Simulation summary

When As1 Nb2 P1 [Imm2] ((001) in-plane biaxial strain of -0.5%) is calculated with PBE, the mean atomic volume is 17 A^3/atom. We ran PBE on a 2D slab of Sn1 Te1 (uniaxially strained in-plane by -1.5%, normal to a shortest lattice vector) and found that its strain energy Es is 1.277 meV/atom and its in-plane uniaxial stress (+ tensile, − compressive) is -0.485 N/m. We ran PBE on As1 In2 P1 [R3m] ((11-20)-plane biaxial strain: +2.4%, cell clamped out of plane) and found that its average nearest-neighbor distance ⟨dNN⟩ is 2.648 Å, its shortest In nearest-neighbour distance is 2.633 Å and its first-shell In bond distance (max.) is 2.730 Å. When Ag5 As1 Br2 [R-3m] (pressure: 1.5 GPa) is calculated with PBEsol, the length of lattice vector a is 4.290 Å, the c-axis lattice parameter is 32.48 Å, the crystallographic density Dx is 7.450 g/cc, the average nearest-neighbor distance ⟨dNN⟩ is 2.680 Å, the shortest Br nearest-neighbour distance is 2.862 Å and the first-shell Br bond distance (max.) is 3.154 Å. We ran PBEsol on Cd1 Pb1 Sc4 [P-6m2] and found that its density of states within about 0.2 eV of the Fermi energy is 1.397 states/eV per atom. We ran PET-OMat-S (machine-learned potential) on Ba2Fe2OS2F2 [I4/mmm] (-1.2% uniaxial strain along [001]) and found that its mean atomic volume is 19 A^3/atom. In the lab, unstrained Ba2Fe2OS2F2 (I4/mmm) shows a volume of 18.03 Å³/atom (diffraction). When O8 Si1 Sn3 [C2/m] is calculated with HSE06@PBE, the computed band-gap energy is 3.1 eV. When TaMo6 [Fmmm] (+3% uniaxial strain along [010], other dimensions held) is calculated with PBE, the average nearest-neighbor distance ⟨dNN⟩ is 2.736 Å, the shortest Mo nearest-neighbour distance is 2.720 Å and the first-shell Mo bond distance (max.) is 3.280 Å. When Al2 As1 Sb1 [P-4m2] (in the Ga2AsSb lattice) is calculated with PBE, the average nearest-neighbor distance ⟨dNN⟩ is 2.577 Å and the avg. NN distance at the Al site (4 neighbors) is 2.594 Å. We ran vdW-DF-C09 on Mn1 Ni6 Pd1 [P4/mmm] and found that its density of states within about 0.2 eV of the Fermi energy is 1.486 states/eV per atom, its spin polarization P close to the Fermi level is -27.24 % and its largest on-site spin moment is 2.963 μB. We ran PBE on AuCuFe2As2 [P-4m2] and found that its mean atomic volume is 15 A^3/atom. We ran LDA on Ag1 Li2 Pd1 [Fm-3m] and found that its density of states within about 0.2 eV of the Fermi energy is 0.241 states/eV per atom and its ⟨vF⟩ is 9.689 10⁵ m/s. We ran r2SCAN on GeSi7 [C2/m] (+1.5% biaxial strain in the (010) plane) and found that its mean atomic volume is 21 A^3/atom. When rock-salt InN [Fm-3m] is calculated with PBEsol, the length of lattice vector a is 4.653 Å, the crystallographic density Dx is 8.493 g/cc and the average nearest-neighbor distance ⟨dNN⟩ is 2.327 Å. In the lab, InN (P63mc) shows a density of 6.81 g/cm³ (298 K). We ran SevenNet-0 (machine-learned potential) on Au1 Cu1 Na4 P2 [C2/m] and found that its mean atomic volume is 21 A^3/atom. We ran PBEsol on cubic Li3Bi [Fm-3m] (-2.25% [111] uniaxial strain, lateral dimensions fixed) and found that its average nearest-neighbor distance ⟨dNN⟩ is 2.813 Å, its shortest Li nearest-neighbour distance is 2.812 Å and its first-shell Li bond distance (max.) is 2.870 Å.